Calculated properties

compound; space group; case; measured; theory; remark; highest optical phonon frequency at Γ [cm-1]
SrRuRhP2; I-4m2; -; -; HSE06 hybrid DFT; without LO-TO splitting; 413
orthorhombic TiWCoCu; Pmmm; +1% strain applied along the [001] axis; -; MACE-MPA-0 (machine-learned potential); without LO-TO splitting; 262
tetragonal Ga₄Sn₂TeS; I4̄; -; -; r2SCAN meta-GGA; without LO-TO splitting; 246
monoclinic AgAl₅; C2/m; -; -; MACE-MPA-0 (machine-learned potential); without LO-TO splitting; 258
Sr2TeI2; P-3m1; +1% biaxial strain in the (0001) plane; -; HSE06+D3; without LO-TO splitting; 148
MgCd2S2Se; Imm2; at 1 GPa; -; DFT (PBEsol); without LO-TO splitting; 343
monoclinic YCuSnS₃; P2₁/m; -; -; HSE06 hybrid DFT; without LO-TO splitting; 301
hexagonal ZrAgIn; P6₃/mmc; -; -; r2SCAN meta-GGA; without LO-TO splitting; 201
Bi2SiO5; Cmc21; -; -; DFT (PBEsol); without LO-TO splitting; 1004
tetragonal B₂NP; P4̄m2; (110) in-plane biaxial strain of -1.2%; -; r2SCAN meta-GGA; without LO-TO splitting; 1005
B19 WIr; Pmma; -0.75% biaxial strain in the (010) plane; -; vdW-DF2; without LO-TO splitting; 171
orthorhombic Ta₂PtPd; Cmmm; (001) plane strained biaxially by +1.5%, remaining dimensions unchanged; -; optB88-vdW; without LO-TO splitting; 180
TiNiZnIn; F-43m; -; -; MACE-MPA-0 (machine-learned potential); without LO-TO splitting; 195
In2Ga2S5Se; C2; -4.5% uniaxial strain along [100], other dimensions held; -; MACE-MPA-0 (machine-learned potential); without LO-TO splitting; 349
tetragonal FeNi₃Al₄; P4/mmm; -; -; EAM (force field); without LO-TO splitting; 282
chalcopyrite cadmium germanium diphosphide; I4̄2d; (001) in-plane biaxial strain of +1%; -; PBE0; without LO-TO splitting; 392
tetragonal Al₈As₇Sb; P4̄m2; -; -; r2SCAN meta-GGA; without LO-TO splitting; 394
trigonal VTa₃Nb₂C₃; P3m1; -; -; PET-OMat-S (machine-learned potential); without LO-TO splitting; 634
orthorhombic WNi₂; Immm; (001) in-plane biaxial strain of -2%; -; DFT (PBEsol); without LO-TO splitting; 288
rhombohedral In₃Ti₃AlAs₇; R3m; -; -; MACE-MPA-0 (machine-learned potential); without LO-TO splitting; 302
wurtzite CdO; P63mc; -; CdO (rocksalt, Fm-3m): highest zone-centre phonon 262 cm⁻¹ (infrared measurements); r2SCAN meta-GGA; without LO-TO splitting; 437
V2AuC; R3m; -; -; PET-OMAD-S (machine-learned potential); without LO-TO splitting; 708
YNbN2; P63/mmc; -; -; PET-OMat-S (machine-learned potential); without LO-TO splitting; 616
rhombohedral As₃Se₂; R3̄m; -; -; PET-OMat-S (machine-learned potential); without LO-TO splitting; 250
tetragonal FePtCu₂; P4mm; in the FeNiCu₂ lattice; -; DFT (PBEsol); without LO-TO splitting; 329
NbZr2SiC4; P3m1; -; -; DFT (PBEsol); without LO-TO splitting; 732
rhombohedral Li₂HfI₆; R3̄; -; -; rVV10; without LO-TO splitting; 229
orthorhombic Si₂CN₄; Aea2; +1.2% strain applied along the [100] axis; -; HISS; without LO-TO splitting; 2394
monoclinic MgAg₂GeSSe₃; Cm; -; -; MACE-MPA-0 (machine-learned potential); without LO-TO splitting; 311
monoclinic Cu₂HgSiS₄; Pc; shear strain of +3% between the [001] and [010] directions; -; r2SCAN meta-GGA; without LO-TO splitting; 512
cubic MgZrCo₄; F4̄3m; -; -; r2SCAN meta-GGA; without LO-TO splitting; 322
orthorhombic Ti₃Ga₅; Pmmm; -; -; DFT (PBEsol); without LO-TO splitting; 306